{"formula": "In2CTe", "sg": "R3m, No. 160", "case": "(0001) plane strained biaxially by +2%, remaining dimensions unchanged", "xc": "PBEsol+D3(BJ)", "density of states N(E) averaged over approximately E_F ± 0.2 eV [states/eV per atom]": 0.018}
{"formula": "NdAlGe", "sg": "I41md, No. 109", "case": "(001)-plane biaxial strain: +1.2%", "xc": "LDA", "density of states N(E) averaged over approximately E_F ± 0.2 eV [states/eV per atom]": 4.163, "electron spin polarization in an energy window around E_F [%]": 92.40, "maximum local spin moment [μ_B]": 3.092, "strain energy [meV/atom]": 3.211, "half-trace of the in-plane stress tensor (compression negative) [GPa]": 1.447, "experiment": "unstrained NdAlGe (tetragonal LaPtSi type, I41md): ordered moment 3.03 μB (for Nd, 1.5 K, single crystal neutron diffraction)"}